First-principles data

Crystal & Space group & Case & Method & Remark & Result & measured \\
\hline
PtS$_2$ & P-3m1, No. 164 & - & DFT (LDA) & - & volume per atom 16.5 Å3/atom & volume = 18.26 Å³/atom (diffraction) \\
AlScLa$_2$O$_6$ & I4/m, No. 87 & +3% biaxial strain in the (001) plane, other dimensions held & DFT-r2SCAN & - & m$_e$* 0.75 m_e & - \\
CuLi$_3$ & Pm-3m, No. 221 & - & SevenNet-0 (machine-learned potential) & without LO-TO splitting & highest Γ-point phonon frequency 369 cm⁻¹ & - \\
ZrCuAgS$_3$ & Cmcm, No. 63 & - & PET-OMat-S (machine-learned potential) & without LO-TO splitting & highest Γ-point phonon frequency 329 cm⁻¹ & - \\
WMoSe4 & P-6m2 & - & DFT (LDA) & - & theoretical VBM–CBM gap 0.84 eV & Mo0.5W0.5Se2 (monolayer, P63/mmc): optical gap = 1.57 eV (monolayer, 300 K, photoluminescence) \\
BaGe & Cmcm & - & DFT-PBE & - & heat of formation -0.60 eV/atom & - \\
Sn2GeTe3 & P-3m1 & +2% biaxial strain in the (0001) plane & MS2 & - & volume per atom 29.5 Å3/atom & - \\
anatase HfO$_2$ & - & - & DFT-PBE & doubtful: it includes the strain energy of another functional's geometry & total energy relative to the CaF₂-type structure -69.74 meV/atom & - \\
ordered Ge$_{0.5}$Sn$_{0.5}$MoTe$_3$ & R3, No. 146 & -1.5% biaxial strain in the (0001) plane & DFT (LDA) & - & magnetic moment per atom 0.00 μ_B/atom & - \\
VInTe$_2$Se$_2$ & P-6m2, No. 187 & - & PBE+D3(BJ) & - & density of states N(E) averaged over approximately E$_F$ ± 0.2 eV 0.650 states/eV per atom; near-E$_F$ spin polarization -13.10 %; highest spin moment of any atom 1.120 μB & - \\
Al$_2$RhCo & P4/mmm, No. 123 & on the lattice of CoNiAl2 & DFT-PBE & - & density of states N(E) averaged over approximately E$_F$ ± 0.2 eV 0.318 states/eV per atom; mean carrier speed at the Fermi energy 3.825 10⁵ m/s; near-E$_F$ spin polarization 23.61 %; highest spin moment of any atom 0.296 μB & - \\
VAgLaO$_4$ & P4/nmm, No. 129 & - & DFT-r2SCAN & - & highest spin moment of any atom 0.920 μB & - \\
HgZn3Se4 & Cm & - & HSE06@PBE & - & theoretical smallest direct gap 1.478 eV & - \\
PbSnSr$_6$O$_2$ & P4/mmm, No. 123 & P4/mmm order with 33% unlike pairs & DFT-PBE & - & ρ$_{calc}$ 5.266 g/cm^3; average nearest-neighbor distance 2.805 Å & - \\
HfNbGe4 & F222 & - & PET-MAD-S 1.6 (machine-learned potential) & - & heat of formation -0.38 eV/atom & - \\
ordered PbSe$_{0.25}$S$_{0.75}$ & P4/mmm, No. 123 & - & rev-vdW-DF2 & - & heat of formation -0.63 eV/atom & - \\
Sn$_4$AgAu$_3$ & P2/m, No. 10 & - & DFT-PBE & - & volume per atom 23.9 Å3/atom & - \\
Sr3NiBi3 & Cmce & - & DFT-PBE & - & volume per atom 35.0 Å3/atom & - \\
Sn$_2$BiNaO$_6$ & P4mm, No. 99 & - & GW (G0W0@PBE) & - & theoretical VBM–CBM gap 2.57 eV & - \\
Ni$_3$CuLi$_3$O$_8$ & R-3m, No. 166 & - & DFT-PBE & - & heat of formation -1.10 eV/atom & - \\
Na2Te & Fm-3m & - & PW91 & - & static relative permittivity 7.8 & - \\
ordered TaSi$_{0.5}$Ge$_{0.5}$ & Immm, No. 71 & - & DFT-r2SCAN & - & heat of formation -0.13 eV/atom & - \\
SiC & P6$_3$/mmc, No. 194 & - & DFT-PBE & - & density of states N(E) averaged over approximately E$_F$ ± 0.2 eV 0.119 states/eV per atom; energy relative to the P63mc phase 784.9 meV/atom & - \\
Al$_3$NPSb & P3m1, No. 156 & +1.5% uniaxial strain along [11-20] & MACE-MPA-0 (machine-learned potential) & - & volume per atom 19.3 Å3/atom & - \\
ZnPbTe$_2$ & - & two-dimensional crystal & PBE0@PBE & - & electron affinity (EA) 3.79 eV & - \\
Au$_3$Rb$_5$ & P3m1, No. 156 & - & PET-OMAD-S (machine-learned potential) & without LO-TO splitting & highest Γ-point phonon frequency 116 cm⁻¹ & - \\
VTaSi2 & Pmm2 & - & MACE-MPA-0 (machine-learned potential) & doubtful: it relaxed to a cell whose proportions differ from the given one's by over 8% & bulk modulus K 170 GPa & - \\
GeC & P3m1, No. 156 & -4.5% biaxial strain in the (0001) plane, other dimensions held & HSE06@PBE & - & theoretical smallest direct gap 4.315 eV & - \\
VScC$_2$ & R-3m, No. 166 & -2.4% biaxial strain in the (10-10) plane & DFT-PBE & - & volume per atom 10.1 Å3/atom & - \\
VTa$_2$C$_3$ & P-3m1, No. 164 & -0.8% uniaxial strain along [0001] & DFT-PBE & - & mean strain normal to the load axis 0.220 % & - \\
FeCoNi2 & Pmm2 & -1% uniaxial strain along [001] & DFT-r2SCAN & - & theoretical VBM–CBM gap 0.00 eV & - \\
TiZrPbCaO$_6$ & Pmm2, No. 25 & - & DFT-r2SCAN & doubtful: it includes the strain energy of another functional's geometry & heat of formation -3.06 eV/atom & - \\